Simulation summary

With PBEsol, we obtain for the Nb-Co-Al compound NbCo2Al in P4/mmm, #123 a volumetric mass density of 7.947 g/cm³, a mean nearest-neighbor separation of 2.495 Å, a length of lattice vector a of 2.765 Å, a cell parameter along the c axis of 6.500 Å and an average distance from the Co site to its 14 nearest neighbors of 2.708 Å. With PBEsol, we obtain for sodium indium selenide (NaInSe2) in R-3m, #166 a volumetric mass density of 5.153 g/cm³, a mean nearest-neighbor separation of 2.824 Å, a length of lattice vector a of 3.973 Å, a cell parameter along the c axis of 20.91 Å and an average distance from the Se site to its 6 nearest neighbors of 2.885 Å. In experiments on it, a = 3.972, c = 20.89 Å (CsCl2I type). Calculations on TiVSiGe in Cmm2, #35 with r²SCAN yield a volumetric mass density of 5.783 g/cm³, a mean nearest-neighbor separation of 2.508 Å, a length of lattice vector a of 3.511 Å, a length of lattice vector b of 4.394 Å, a cell parameter along the c axis of 7.426 Å and an average distance from the V site to its 12 nearest neighbors of 2.720 Å. Calculations on spinel-type Li2MoO4 with PBEsol yield a volumetric mass density of 3.902 g/cm³, a mean nearest-neighbor separation of 1.875 Å, a length of lattice vector a of 8.395 Å and an average distance from the Li site to its 6 nearest neighbors of 2.123 Å. In experiments on it, a = 8.45 Å (powder XRD). In experiments on Li2MoO4 (R-3), the density is 3.03 g/cm³ (single crystal). Calculations on La2Te2S in P-3m1 with r²SCAN yield a volumetric mass density of 5.030 g/cm³, a mean nearest-neighbor separation of 3.108 Å, a length of lattice vector a of 4.521 Å, a cell parameter along the c axis of 10.54 Å and an average distance from the Te site to its 4 nearest neighbors of 3.401 Å. Calculations on the Hf-Ir compound Hf2Ir in I4/mcm, #140 with r²SCAN yield a volumetric mass density of 15.32 g/cm³, a mean nearest-neighbor separation of 2.776 Å, a length of lattice vector a of 6.439 Å, a cell parameter along the c axis of 5.741 Å and an average distance from the Hf site to its 15 nearest neighbors of 3.247 Å. Calculations on cubic AlP (-2% uniaxial strain along [001]) with PBEsol yield a volumetric mass density of 2.365 g/cm³, a mean nearest-neighbor separation of 2.364 Å, a min. Al–1NN distance of 2.364 Å, a distance from Al to its farthest first-shell neighbor of 2.364 Å and a strain averaged over the two transverse directions of 0.699 %. Measurements on unstrained AlP (zincblende, F-43m) find a density of 2.401 g/cm³. With PBEsol, we obtain for A15 V3Si in Pm-3n, #223 a volumetric mass density of 5.985 g/cm³, a mean nearest-neighbor separation of 2.392 Å, a length of lattice vector a of 4.648 Å and an average distance from the Si site to its 12 nearest neighbors of 2.598 Å. When V3Si (Pm-3n) is measured, the density is 5.7 g/cm³ (298 K) and a = 4.718 Å (beta-tungsten type, single crystal, cubic phase, low temperature above 21 K transformation, x-ray diffraction). Calculations on cubic ZnIn2S4 in Fd-3m, #227 with PBEsol yield a volumetric mass density of 4.740 g/cm³, a mean nearest-neighbor separation of 2.432 Å, a length of lattice vector a of 10.59 Å and an average distance from the Zn site to its 4 nearest neighbors of 2.363 Å. When it is measured, the density is 4.74 g/cm³ (spinel, prepared at 40 kbar and 670 K, quenched) and a = 10.59 Å (spinel, prepared at 40 kbar and 670 K, quenched). With PBEsol, we obtain for ordered Cs0.25K0.75F in Pm-3m, #221 a volumetric mass density of 3.191 g/cm³, a mean nearest-neighbor separation of 2.768 Å, a length of lattice vector a of 5.537 Å, a mean nearest-neighbour (NN) distance of cesium for a coordination number of 6 of 2.768 Å and a mean nearest-neighbour (NN) distance of potassium for a coordination number of 6 of 2.768 Å. Calculations on CdIn in Fd-3m with PBEsol yield a volumetric mass density of 7.917 g/cm³, a mean nearest-neighbor separation of 3.140 Å, a length of lattice vector a of 7.251 Å and an average distance from the Cd site to its 8 nearest neighbors of 3.140 Å. With PBEsol, we obtain for rock-salt LaS in Fm-3m (-1% biaxial strain in the (001) plane) a volumetric mass density of 5.909 g/cm³, a mean nearest-neighbor separation of 2.874 Å, a min. S–1NN distance of 2.874 Å, a distance from S to its farthest first-shell neighbor of 2.909 Å and a (001) out-of-plane strain of 0.203 %. When unstrained LaS (Fm-3m) is measured, the density is 5.61 g/cm³ (x-ray).